Computed values

HSE06 hybrid DFT gives the neutral strontium vacancy (VSr) in TiZrSr<sub>2</sub>O<sub>6</sub> (space group C2/m) (30-atom simulation cell) a calculated widest gap near the Fermi level of 3.504 eV, a calculated gap between filled and empty levels of 0.000 eV, a net spin moment of the cell of 2 μB and a largest spin moment on one atom of 0.488 μB.

DD-r2SCANH predicts that SnSrO<sub>3</sub> (space group P2<sub>1</sub>/m) has a calculated widest gap near the Fermi level of 5.404 eV and a calculated gap between filled and empty levels of 5.404 eV. When SnSrO3 (Pnma) is measured, the band gap is 3.9 eV (powder, 295 K, UV-Vis-NIR reflectance).

HSE06 hybrid DFT predicts that arsenic substituting for phosphorus (AsP) in KPO<sub>2</sub>H<sub>2</sub> (space group C2/c) (substitution level 1/4) has a calculated widest gap near the Fermi level of 6.560 eV and a calculated gap between filled and empty levels of 6.560 eV.

revPBE0 gives epsilon-FeSi a calculated widest gap near the Fermi level of 2.270 eV and a calculated gap between filled and empty levels of 2.270 eV. In the lab, FeSi (P213) shows a band gap of 0.05 eV (B20, at low temperature, approximate).

PBE0-1/3 gives CoLi<sub>2</sub>GeS<sub>4</sub> (space group Pc) a calculated widest gap near the Fermi level of 4.625 eV, a calculated gap between filled and empty levels of 4.625 eV and a largest spin moment on one atom of 2.657 μB.

DFT-LDA gives a neutral Li interstitial in RbCrO3Cl (space group P21/c) (24-atom cell) a calculated widest gap near the Fermi level of 2.454 eV and a calculated gap between filled and empty levels of 0.000 eV.

r2SCANh gives BeSiP2 (space group I-42d) a calculated widest gap near the Fermi level of 1.962 eV and a calculated gap between filled and empty levels of 1.962 eV.

HSE06 hybrid DFT predicts that zinc substituting for gallium (ZnGa) (site 1 of 4) in Al<sub>4</sub>Ga<sub>4</sub>NP<sub>7</sub> (space group P1) (substitution level 1/8) has a calculated widest gap near the Fermi level of 0.793 eV and a calculated gap between filled and empty levels of 0.000 eV.